DFT results

When hexagonal FeSe (space group P6₃mc) is calculated with r²SCAN+rVV10, the computed band gap E_g is 0.0 eV.
We ran PBE0 on cubic Mg₂TiO₄ (space group Fd3̄m) (cell parameters taken from Mg₂SiO₄) and found that its computed band gap E_g is 7.3 eV.
We ran PBEsol on orthorhombic NbWMo (space group Fmm2) (ε_biax = +3.6% in the (001) plane, all other strains zero) and found that its computed band gap E_g is 0.0 eV.
When an isolated sheet of GeI₂ is calculated with PBE, the computed band gap E_g is 2.1 eV.
We ran r²SCAN on tetragonal CrN (space group I4/mmm) and found that its computed band gap E_g is 0.0 eV.
When bcc Si (space group Im3̄m) is calculated with SCC-DFTB (tight binding), the computed band gap E_g is 0.0 eV. In the lab, Si (α) shows a band gap of 1.1 eV.
We ran PBEsol0 on triclinic CdZnNbVO₇ (space group P1) (biaxially strained by -2% in the (001) plane) and found that its computed band gap E_g is 5.2 eV.
We ran LDA on trigonal Ca₂NH (space group P3̄m1) and found that its computed band gap E_g is 1.7 eV.
We ran LAK on orthorhombic Ba₂BiTaO₆ (space group Pmm2) (cell parameters taken from Pb₂BiTaO₆) and found that its computed band gap E_g is 2.1 eV. In experiments on Ba2BiTaO6 (R-3), the band gap is 3.2 eV (film, 40 nm, optical absorption).
When trigonal InScO₃ (space group P3m1) is calculated with PBEsol, the computed band gap E_g is 2.1 eV.
We ran r²SCAN on hexagonal W₂MoN₃ (space group P6̄m2) (biaxially strained by +2% in the (0001) plane) and found that its computed band gap E_g is 0.0 eV.
When monoclinic VPt₂Se₆ (space group C2/m) (biaxially strained by -1.5% in the (001) plane) is calculated with PBE+rVV10L, the computed band gap E_g is 0.0 eV.
When orthorhombic HfZrTi₂O₈ (space group C222) is calculated with PBEsol, the computed band gap E_g is 2.2 eV.
We ran PBE on monoclinic Cd₂Pb₃Se₂Te₃ (space group Cm) (cell parameters taken from Cd₂Hg₃Se₂Te₃) and found that its computed band gap E_g is 0.6 eV.
We ran HSE06 on Na3SI (space group R3m) and found that its computed band gap E_g is 3.5 eV.
We ran PBEsol on orthorhombic ScTaO₄ (space group Cmc2₁) (3 GPa) and found that its computed band gap E_g is 3.6 eV.